Formula & Space group & System & Method & Remark & Result & experiment \\
\hline
C40 CrSi2 & P6222 & - & PET-OMAD-S+D3(BJ) (machine-learned potential) & - & mean lattice thermal conductivity at 300 K 30.10 W/(m K); lattice thermal conductivity across the c axis at 300 K 28.42 W/(m K); lattice thermal conductivity along the c axis at 300 K 33.47 W/(m K); mean lattice thermal conductivity at 300 K with a single isotope of each element 31.63 W/(m K) & thermal conductivity = 6 W/(m K) (ceramic, 298 K, pressed and sintered), thermal conductivity = 10.5 W/(m K) (single crystal, in the basal plane, 300 K, less the electrons' part), thermal conductivity = 14.5 W/(m K) (single crystal, along c, 300 K, less the electrons' part) \\
MgTiPd$_2$ & Fm$\bar{3}$m & lattice parameters set to MgHfPd$_2$ values & GGA-PBEsol & without LO-TO splitting & highest zone-center phonon frequency 257 cm-1 & - \\
Pt3TeS2Se3 & P3m1 & - & HSE06+D3(BJ) & doubtful: it relaxed to a cell whose proportions differ from the given one's by over 8% & volume 18.8 Å³/atom & - \\
SrMg2P2O8 & R-3 & - & r2SCAN+D3(BJ) & - & lowest optical phonon at the zone centre (negative if imaginary) 95.99 cm⁻¹; mean electronic relative permittivity 2.759; long-wavelength refractive index (mean over directions) 1.661; birefringence (extraordinary less ordinary index) -0.002 & - \\